First-principles data

When MnCo2Ni5 (Cmmm) is calculated with SevenNet-0 (machine-learned potential), the atomic volume is 11.0 Å³/atom.
When Ca2SrBaP2O (No. 107) is calculated with PBEsol, the atomic volume is 24.0 Å³/atom.
When Cu3W (No. 225) (under biaxial strain of -3.6% in the (001) plane) is calculated with PBEsol, the atomic volume is 12.5 Å³/atom.
When Zn3Hg2MgS6 (No. 25) (under 2 GPa) is calculated with r²SCAN, the atomic volume is 21.5 Å³/atom.
When Au3GaSbBi (No. 11) is calculated with MACE-MPA-0 (machine-learned potential), the atomic volume is 22.8 Å³/atom.
When Al6Zn6ScY2 (No. 69) is calculated with r²SCAN, the atomic volume is 17.8 Å³/atom.
When CdLi2STe (No. 156) (under biaxial strain of +1.5% in the (0001) plane) is calculated with PBEsol, the atomic volume is 22.1 Å³/atom.
We ran PET-MAD-S 1.6 (machine-learned potential) on AgGaKFrCl6 (No. 216) and found that its atomic volume is 26.6 Å³/atom.
When Hg2Cd2MgSe5 (No. 44) is calculated with r²SCAN, the atomic volume is 28.6 Å³/atom.
When ordered Sn0.25Ge0.75O2 (No. 12) (uniaxial [100] strain of +2%) is calculated with PET-OMAD-S+D3(BJ) (machine-learned potential), the atomic volume is 10.0 Å³/atom.
When HfCuGa2 (Cmcm) is calculated with HSE12, the atomic volume is 15.9 Å³/atom.
When CoMg2PN4 (No. 121) is calculated with PBEsol, the atomic volume is 10.9 Å³/atom.
We ran SG4 on Ta4IrCu3 (Pmmm) (+1.5% uniaxial strain along [010]) and found that its atomic volume is 14.9 Å³/atom.
When In3AuNi (No. 10) is calculated with PBEsol, the atomic volume is 19.5 Å³/atom.
When MnAg2MgO4 (No. 10) is calculated with N12, the atomic volume is 11.6 Å³/atom.
When Al4Ba (No. 139) (under biaxial strain of -1.5% in the (001) plane) is calculated with PBEsol+D3, the atomic volume is 22.1 Å³/atom.
When Sr4Au3Sb (I4/mmm) (+2% biaxial strain in the (001) plane) is calculated with r2SCAN+SOC, the atomic volume is 29.7 Å³/atom.
When Mn5Te4 (No. 87) is calculated with PBEsol, the atomic volume is 18.4 Å³/atom.
We ran r²SCAN on ordered ScAs0.5Sb0.5 (No. 74) and found that its atomic volume is 23.0 Å³/atom.
When K2Fr4ICl5 (No. 164) (under 2 GPa) is calculated with PET-MAD-S 1.6+D3(BJ) (machine-learned potential) (remark: doubtful: it relaxed to a cell whose proportions differ from the given one's by over 8%), the atomic volume is 36.8 Å³/atom.
Experimentally, unstrained SrRuO3 (Pnma) has a volume of 12.08 Å³/atom (diffraction). We ran PBEsol on SrRuO3 (I4/mcm) (+1.2% biaxial strain in the (100) plane) and found that its atomic volume is 12.1 Å³/atom.
When GaAlCa2N2 (No. 46) is calculated with r²SCAN, the atomic volume is 16.0 Å³/atom.
When unstrained Tl2O (R-3m) is measured, the volume is 22.51 Å³/atom (diffraction). We ran PET-MAD-S 1.6+D3(BJ) (machine-learned potential) on Tl2O (No. 166) (uniaxial [11-20] strain of +1.5%) and found that its atomic volume is 23.1 Å³/atom.
When Ti2WHfSi4 (No. 25) (under 3 GPa) is calculated with HSE06, the atomic volume is 15.1 Å³/atom.
In experiments on unstrained C8H10 (Pbca), the volume is 9.77 Å³/atom (150 K, diffraction). When C8H10 (No. 61) (under biaxial strain of -1.5% in the (100) plane) is calculated with rVV10 (remark: doubtful: two programs disagree under rVV10), the atomic volume is 8.9 Å³/atom.
We ran r²SCAN on InPdF6 (No. 2) and found that its atomic volume is 13.6 Å³/atom.
We ran PET-OMat-S+D3(BJ) (machine-learned potential) on SbS (P-3m1) (-0.5% biaxial strain in the (0001) plane) and found that its atomic volume is 24.9 Å³/atom.
When ZnCu2CdO4 (No. 47) is calculated with rev-vdW-DF2, the atomic volume is 12.2 Å³/atom.
When HfAg2Ba2S5 (No. 12) is calculated with HSE06, the atomic volume is 24.2 Å³/atom.
When Al4CoCu2 (No. 123) is calculated with WC, the atomic volume is 13.7 Å³/atom.
We ran LAK on TaNi6Cd (P4/mmm) (-1% biaxial strain in the (001) plane) and found that its atomic volume is 12.9 Å³/atom.
In the lab, AlMnGe (P4/nmm) shows a volume of 15.15 Å³/atom (diffraction). We ran r²SCAN on AlMnGe (No. 59) (moments alternating up-down-up-down) (remark: doubtful) and found that its atomic volume is 15.8 Å³/atom.